{"compound": "ordered Mo0.5W0.5Pt2", "space_group": "Pmmn, #59", "method": "DFT (PBEsol)", "atomic volume [Å3/atom]": 14.9}
{"compound": "(100)-oriented Mn2CoNi surface", "space_group": "I-4m2, #119", "system": "7.0 Å thick", "method": "MEAM (force field)", "surface energy per unit area [J m-2]": 1.83}
{"compound": "(11-20)-oriented CoPtNi3 surface", "space_group": "R3m, #160", "system": "5.1 Å thick", "method": "DFT (PBEsol)", "surface energy per unit area [J m-2]": 2.43}
{"compound": "Mg2NiAg", "space_group": "P4/mmm, #123", "method": "DFT (PBEsol)", "DOS near EF (about ±0.4 eV) [states/eV per atom]": 0.415}
{"compound": "(100)-oriented TiNiGe2 surface", "space_group": "P4/nmm, #129", "system": "5.5 Å thick", "method": "hybrid DFT (HSE06)", "electron work function [eV]": 4.54}
{"compound": "ZrAuCu", "space_group": "I4mm", "system": "(100) surface, 3.4 Å film", "method": "DFT (r2SCAN)", "surface energy per unit area [J m-2]": 1.78}
{"compound": "AgAuCuSn", "space_group": "P21/m, #11", "method": "r2SCAN+SOC", "DOS near EF (about ±0.2 eV) [states/eV per atom]": 0.281}
{"compound": "Ir4AgRh2", "space_group": "Amm2, #38", "method": "DFT (r2SCAN)", "mean Ag–neighbor distance (12 nearest neighbors) [Å]": 2.771}
{"compound": "Ta3NbO10", "space_group": "Pm", "method": "BLYP", "remark": "doubtful", "average electron effective mass [m_e]": 0.78}
{"compound": "Li2SiTeSe2", "space_group": "Cmc21, #36", "method": "hybrid DFT (HSE06)", "formation energy from the elements [eV atom⁻¹]": -0.88}
{"compound": "CdSiPAs", "space_group": "Cc, #9", "method": "PET-OMat-S (machine-learned potential)", "GH [GPa]": 34.23, "E_VRH [GPa]": 87.47, "ν (Hill average)": 0.278, "longitudinal wave speed cL in a polycrystal [km s⁻¹]": 5.018, "transverse sound velocity vt of the polycrystalline aggregate [km s⁻¹]": 2.784, "Debye temperature (elastic) [K]": 323.9}
{"compound": "CdZn3O4", "space_group": "Pmn21", "system": "Ag substituting for Cd, 1 in 4", "method": "hybrid DFT (HSE06)", "computed E_LUMO − E_HOMO [eV]": 1.096, "total spin magnetic moment of the cell [μ_B]": 1, "largest atomic spin magnetic moment [μ_B]": 0.389}
{"compound": "Y2CuNi3Ge4", "space_group": "P-4m2, #115", "system": "neutral germanium vacancy (V_Ge) (site 1 of 3), relative to the pure elements, supercell of 30 atoms", "method": "SOGGA11", "remark": "doubtful: it includes the strain energy of another functional's geometry", "E_f [eV]": 1.09}
{"compound": "HfTa5N6", "space_group": "P-3m1, #164", "system": "boron-on-nitrogen substitution (B_N) (site 3 of 3), 1-in-24 replacement", "method": "hybrid DFT (HSE06)", "DOS near EF (about ±0.4 eV) [states/eV per atom]": 0.243}
{"compound": "(11-20)-oriented ordered Na0.5Li0.5O surface", "space_group": "P63/mmc, #194", "system": "8.2 Å thick", "method": "hybrid DFT (HSE06)", "computed minimum direct band gap [eV]": 3.662}
{"compound": "Cs2TiF6", "space_group": "Fm-3m", "system": "(110) surface, 12.7 Å film", "method": "optB88-vdW", "EA [eV]": 3.44}
{"compound": "(10-10)-oriented α-UO3 surface", "space_group": "P-3m1, #164", "system": "19.5 Å thick", "method": "N12-SX", "computed minimum direct band gap [eV]": 3.690, "measured": "bulk UO3 (P21): band gap 2.17 eV (experimental value quoted from Idriss)"}
{"compound": "(001)-oriented ordered LiTe0.5S1.5 surface", "space_group": "P21/c, #14", "system": "11.5 Å thick", "method": "MACE-MPA-0 (machine-learned potential)", "surface energy per unit area [J m-2]": 0.17}
{"compound": "(110)-oriented rutile-type MoO2 surface", "system": "3.5 Å thick", "method": "DFT (r2SCAN)", "electron work function [eV]": 5.68, "measured": "MoO2 (P21/c): work function 5.9 eV (photoemission spectroscopy)"}
{"compound": "Ti6Al2N", "space_group": "P-3m1, #164", "method": "r2SCAN+rVV10", "DOS near EF (about ±0.4 eV) [states/eV per atom]": 0.896}
{"compound": "(100)-oriented Nb4N5 surface", "space_group": "I4/m, #87", "system": "10.2 Å thick", "method": "HISS+SOC", "electron work function [eV]": 2.96}
{"compound": "RbLiZnSe2", "space_group": "I-4m2, #119", "system": "neutral zinc vacancy (V_Zn), relative to the pure elements, supercell of 25 atoms", "method": "DFT (PBEsol)", "remark": "doubtful", "E_f [eV]": 3.29}
{"compound": "TiAgCuAl", "space_group": "P4mm", "system": "neutral Cu-on-Ti antisite, 32-atom cell, from the pure elements", "method": "DFT (r2SCAN)", "remark": "doubtful", "E_f [eV]": 0.57}
{"compound": "Li4Ba2Cd4SiGe3", "space_group": "Cm, #8", "method": "DFT (r2SCAN)", "remark": "doubtful: it includes the strain energy of another functional's geometry", "ΔH_mix relative to Li2BaCd2Ge2 (R-3m) and Li2BaCd2Si2 (R-3m) [meV/atom]": 0.406}
{"compound": "BaIn3Bi2", "space_group": "C2/m, #12", "method": "DFT (PBEsol)", "atomic volume [Å3/atom]": 31.3}
{"compound": "Fe2Ni3", "space_group": "C2/m, #12", "method": "DFT (r2SCAN)", "longitudinal wave speed cL in a polycrystal [km s⁻¹]": 5.863, "transverse sound velocity vt of the polycrystalline aggregate [km s⁻¹]": 2.917, "Debye temperature (elastic) [K]": 437.1}
{"compound": "(11-20)-oriented MnRh3Ga2 surface", "space_group": "P-3m1, #164", "system": "6.3 Å thick", "method": "DFT (PBEsol)", "mean NN distance [Å]": 2.526, "vertical distance between the film's topmost and bottommost nuclei [Å]": 4.376, "minimum atomic pair distance r_min [Å]": 2.486}
{"compound": "Y2Sc4Sn3O2", "space_group": "I4/mmm, #139", "system": "arsenic-on-tin substitution (As_Sn) (8-fold site), 1-in-9 replacement", "method": "DFT (PBEsol)", "remark": "doubtful: it relaxed to a cell whose proportions differ from the given one's by over 8%", "substitution energy [eV]": -1.21}
{"compound": "Pt9Pd2Au", "space_group": "P4/mmm, #123", "system": "neutral platinum vacancy (V_Pt) (site 2 of 4), relative to the pure elements, supercell of 24 atoms", "method": "SCAN+rVV10", "remark": "doubtful: it includes the strain energy of another functional's geometry", "E_f [eV]": 1.04}
{"compound": "orthorhombic antiperovskite Sr3SiO", "system": "phosphorus-on-oxygen substitution (P_O), 12.5% P doping", "method": "hybrid DFT (HSE06)", "computed maximum bandgap in the neighbourhood of the Fermi energy [eV]": 0.935, "computed E_LUMO − E_HOMO [eV]": 0.000, "measured": "Sr3SiO (Pnma): optical gap 0.84 eV (from a Tauc plot for a direct gap, at room temperature, by diffuse reflectance, on a pressed powder)"}
{"compound": "MgTaN2", "space_group": "I41/amd", "system": "(101) surface, 7.7 Å film", "method": "HSEsol+SOC", "remark": "doubtful: it includes the strain energy of another functional's geometry", "surface energy per unit area [J m-2]": 2.54}
{"compound": "CaAsN", "space_group": "P21/m, #11", "system": "neutral nitrogen vacancy (V_N), relative to the pure elements, supercell of 48 atoms", "method": "r2SCAN+D3(BJ)", "E_f [eV]": 0.84}